DFT results

## Ba2 F1 Ge1 O4 Rb1 (space group I4/mcm)
HSE06 results
calculated band gap: 5.7 eV

## B1 In2 La6 (space group Fm3̄m)
r2SCAN results
calculated band gap: 0.0 eV

## Al2 Li1 Pr1 Zn2 (space group Cmmm)
r2SCAN results
remark: 4f levels left out
calculated band gap: 0.0 eV

## Al6 P6 Pb1 S24 Se2 (space group P1)
HSE06 results
calculated band gap: 2.2 eV

## Ba4 Ge2 N5 Na1 O1 (space group P1̄)
HSE06 results
calculated band gap: 2.8 eV

## B1 Li1 O4 Si1 (space group I4̄)
HSE06 results
calculated band gap: 8.6 eV

## Al1 P1 Si2 (space group R3m)
DD-r2SCANH results
calculated band gap: 1.5 eV

## lutetium pyrogermanate (space group Fdd2)
r2SCANh results
calculated band gap: 5.3 eV

## Ga2 In1 N3 (space group Cc)
r2SCAN results
calculated band gap: 1.1 eV

## CaAl2TiN4 (space group Pc)
HSE06 results
calculated band gap: 3.3 eV

## Au3 Bi2 Pb1 Pt2 Sc5 Sn2 (space group P6₃mc)
HSE06 results
calculated band gap: 0.0 eV

## Al1 Cu2 Ga1 O4 (space group P3̄m1)
HSE06 results
calculated band gap: 2.9 eV
measured: CuAl0.5Ga0.5O2 (alloy, R-3m): band gap 2.84 eV (optical absorption)

## gallium(III) telluride (space group I4̄2d)
HSE06 results
calculated band gap: 1.2 eV
measured: Ga2Te3 (F-43m): band gap 1.1 eV (298 K)

## digallium pentatelluride (space group Cmc2₁)
r2SCAN+rVV10 results
calculated band gap: 0.9 eV
measured: Ga2Te5 (I4/m): smallest direct gap 1.36 eV (film, optical absorption corrected for scattering)

## rutile tin dioxide
DD-r2SCANH with spin-orbit coupling results
calculated band gap: 4.0 eV
measured: band gap 3.59 eV (rutile, direct forbidden)

## Bi2 O7 Y2 (space group P2₁)
r2SCAN results
calculated band gap: 1.6 eV

## Be3 Cd1 Te4 (space group I4̄2m), start: r²SCAN
GW (G₀W₀@r2SCAN) results
calculated band gap: 3.2 eV

## B5 P1 S1 (space group P6₃mc)
HSE06 results
calculated band gap: 2.5 eV

## Gd8 Mo3 O48 W9 (space group R3)
HSE06 results
calculated band gap: 5.9 eV

## Mn1 Na1 Te2 (space group R3̄m)
r2SCAN results
calculated band gap: 0.0 eV

## Al3 Mg1 Sb3 Te3 Zn2 (space group P2₁)
r2SCANh results
calculated band gap: 2.4 eV

## Ca1 H6 Ni2 Sr1 (space group Fm3̄m)
PBEsol results
calculated band gap: 0.0 eV

## Tl2SeS (space group Fmmm)
HSE06 results
calculated band gap: 0.7 eV

## Hg2SbI (space group I-42d)
r2SCAN+rVV10 results
remark: without spin-orbit coupling
calculated band gap: 0.2 eV

## thortveitite (scandium disilicate) (space group C2/m)
an optimally tuned hybrid results
calculated band gap: 8.0 eV

## Bi8 Se1 Sn1 (space group R3̄m)
r2SCAN+rVV10 results
calculated band gap: 0.0 eV

## Cu3 Na1 Se4 Ti1 (space group P4̄3m)
HSE06 results
calculated band gap: 2.4 eV

## beryllium selenate (space group C222₁)
DD-RSH-CAM with spin-orbit coupling results
calculated band gap: 9.1 eV

## Cu2 Se4 Si1 Sn1 (space group P3₁21)
r2SCANh results
calculated band gap: 1.7 eV

## Al2 Mg1 Te4 (space group I4̄)
HSE06 results
calculated band gap: 2.9 eV

## O26 Sn4 Ti9 (space group I4₁/amd)
B3LYP results
calculated band gap: 3.9 eV

## O12 Rb2 Se1 W3 (space group P6₃)
G0W0 with spin-orbit coupling results
calculated band gap: 4.6 eV